Computed values

We ran PBEsol on GeFe2O4 [Fd-3m] (spins ferromagnetic) and found that its atomic volume is 10.4 Å³ per atom. When GeFe2O4 (Fd-3m) is measured, the volume is 10.63 Å³/atom (diffraction).
When cinnabar mercury telluride [P3121] (at p = 3 GPa) is calculated with PW91, the atomic volume is 27.9 Å³ per atom. Measurements on HgTe (F-43m) at ambient pressure find a volume of 33.85 Å³/atom (diffraction).
When Ti7Cu3Al4 [P4mm] is calculated with EAM (force field), the atomic volume is 16.2 Å³ per atom.
We ran PBE on tetragonal ZrHfSi2O8 [I-4m2] (uniaxially strained by +2.4% along [100]) and found that its atomic volume is 11.3 Å³ per atom.